rock-salt ZrN (Fm-3m), +3.6% biaxial strain in the (001) plane by PBEsol → phonon-limited in-plane resistivity ρab at 300 K 18.76 uOhm cm, c-axis electron-phonon resistivity at 300 K 11.76 uOhm cm, dimensionless electron–phonon coupling λel-ph 0.873, electron mean free path (EMFP) at 300 K 4.557 nm; vs experimental value: unstrained ZrN (Fm-3m): electron–phonon coupling constant 0.6266 (by McMillan's formula); unstrained ZrN (cubic, Fm-3m): resistivity 20 μΩ cm (293 K); unstrained ZrN (fcc, Fm-3m): resistivity 21 μΩ cm
ZrTa2C3 (I4/mmm) by PBEsol → phonon-limited in-plane resistivity ρab at 300 K 21.05 uOhm cm, c-axis electron-phonon resistivity at 300 K 15.95 uOhm cm, dimensionless electron–phonon coupling λel-ph 0.687, electron mean free path (EMFP) at 300 K 5.024 nm
fcc calcium (Fm-3m), under biaxial strain of -3% in the (001) plane by PBEsol → phonon-limited in-plane resistivity ρab at 300 K 11.56 uOhm cm, c-axis electron-phonon resistivity at 300 K 11.46 uOhm cm, electron mean free path (EMFP) at 300 K 14.51 nm; vs experimental value: unstrained Ca (Fm-3m): resistivity 3.6 μΩ cm (273 K), resistivity 3.45 μΩ cm (given as electrical conductivity)
AlRu (P6_3/mmc), keeping the AlCu lattice by r2SCAN → phonon-limited in-plane resistivity ρab at 300 K 22.25 uOhm cm, c-axis electron-phonon resistivity at 300 K 4.558 uOhm cm, dimensionless electron–phonon coupling λel-ph 0.392, electron mean free path (EMFP) at 300 K 6.733 nm; vs experimental value: unstrained AlRu (Pm-3m): resistivity 14.3 μΩ cm (polycrystal, 300 K, van der Pauw)
tantalum phosphide (TaP) (P-6m2) by r2SCAN (remark: doubtful) → phonon-limited in-plane resistivity ρab at 300 K 28.87 uOhm cm, c-axis electron-phonon resistivity at 300 K 12.72 uOhm cm, dimensionless electron–phonon coupling λel-ph 0.078, electron mean free path (EMFP) at 300 K 26.25 nm; vs experimental value: TaP (I41md): resistivity 77.98 μΩ cm (single crystal, in the basal plane, 300 K, dc transport in a PPMS)
Ta3TiC4 (P4/mmm) by PBEsol → phonon-limited in-plane resistivity ρab at 300 K 16.06 uOhm cm, c-axis electron-phonon resistivity at 300 K 16.54 uOhm cm, dimensionless electron–phonon coupling λel-ph 0.639, electron mean free path (EMFP) at 300 K 5.269 nm
D022 titanium trialuminide by r2SCAN → phonon-limited in-plane resistivity ρab at 300 K 9.278 uOhm cm, c-axis electron-phonon resistivity at 300 K 10.11 uOhm cm, dimensionless electron–phonon coupling λel-ph 0.169, electron mean free path (EMFP) at 300 K 15.99 nm; vs experimental value: TiAl3 (I4/mmm): resistivity 20 μΩ cm (film, approximate value)
211 MAX phase Nb2AlC by PBEsol → phonon-limited in-plane resistivity ρab at 300 K 11.96 uOhm cm, c-axis electron-phonon resistivity at 300 K 56.46 uOhm cm, dimensionless electron–phonon coupling λel-ph 0.358, electron mean free path (EMFP) at 300 K 8.921 nm; vs experimental value: resistivity 29 μΩ cm (300 K), resistivity 39 μΩ cm (295 K)
ordered Ta0.4Nb0.6 (R-3m), keeping the Ta2Mo3 lattice by PBEsol → phonon-limited in-plane resistivity ρab at 300 K 14.19 uOhm cm, c-axis electron-phonon resistivity at 300 K 14.69 uOhm cm, dimensionless electron–phonon coupling λel-ph 0.857, electron mean free path (EMFP) at 300 K 3.961 nm
nickeline (nickel arsenide) (P6_3/mmc), (0001)-plane biaxial strain: +2%, cell clamped out of plane by r2SCAN → phonon-limited in-plane resistivity ρab at 300 K 16.75 uOhm cm, c-axis electron-phonon resistivity at 300 K 18.14 uOhm cm, dimensionless electron–phonon coupling λel-ph 0.543, electron mean free path (EMFP) at 300 K 5.467 nm; vs experimental value: unstrained NiAs (P63/mmc): resistivity 34 μΩ cm (powder, 300 K, four-lead); unstrained NiAs (niccolite, P63/mmc): resistivity 200 μΩ cm (natural mineral sample)
TaWGe4 (P4/mmm), keeping the TaWSi4 lattice by PBEsol → phonon-limited in-plane resistivity ρab at 300 K 9.514 uOhm cm, c-axis electron-phonon resistivity at 300 K 26.53 uOhm cm, dimensionless electron–phonon coupling λel-ph 0.170, electron mean free path (EMFP) at 300 K 16.61 nm
TaHf2N3 (P-6m2) by PBEsol → phonon-limited in-plane resistivity ρab at 300 K 29.18 uOhm cm, c-axis electron-phonon resistivity at 300 K 54.07 uOhm cm, dimensionless electron–phonon coupling λel-ph 0.598, electron mean free path (EMFP) at 300 K 3.409 nm